At the CHGNet 0.3.0 (machine-learned potential) level, tetragonal perovskite SrRuO₃ (space group #140) (+1% strain applied along the [110] axis) shows a cell volume per atom of 13 A^3/atom. Measurements on unstrained SrRuO3 (Pnma) find a volume of 12.08 Å³/atom (diffraction).
At the MACE-MPA-0 (machine-learned potential) level, tetragonal WSi2 (space group I4/mmm) (-1% uniaxial strain along [100]) shows a cell volume per atom of 13 A^3/atom. In experiments on unstrained WSi2 (I4/mmm), the volume is 13.48 Å³/atom (diffraction).
According to DFT-PBE, LaBi₂AlO₆ (space group #146) has a cell volume per atom of 15 A^3/atom.
At the rev-vdW-DF2 level, ordered NbMoS₀.₅Se₃.₅ (space group #156) shows a cell volume per atom of 21 A^3/atom.
At the SevenNet-l3i5 (machine-learned potential) level, AgCuHgI4 (space group P222) (+1.6% biaxial strain in the (100) plane) shows a cell volume per atom of 38 A^3/atom.
According to PET-OMAD-S (machine-learned potential), CsHgIBr₂ (space group #123) has a cell volume per atom of 36 A^3/atom.
At the DFT-PBE level, Mo₃P (space group #121) shows a cell volume per atom of 15 A^3/atom. In experiments on it, the volume is 14.46 Å³/atom (173 K, diffraction).
According to MACE-MPA-0 (machine-learned potential), In₃PAs₂ (space group #156) has a cell volume per atom of 29 A^3/atom.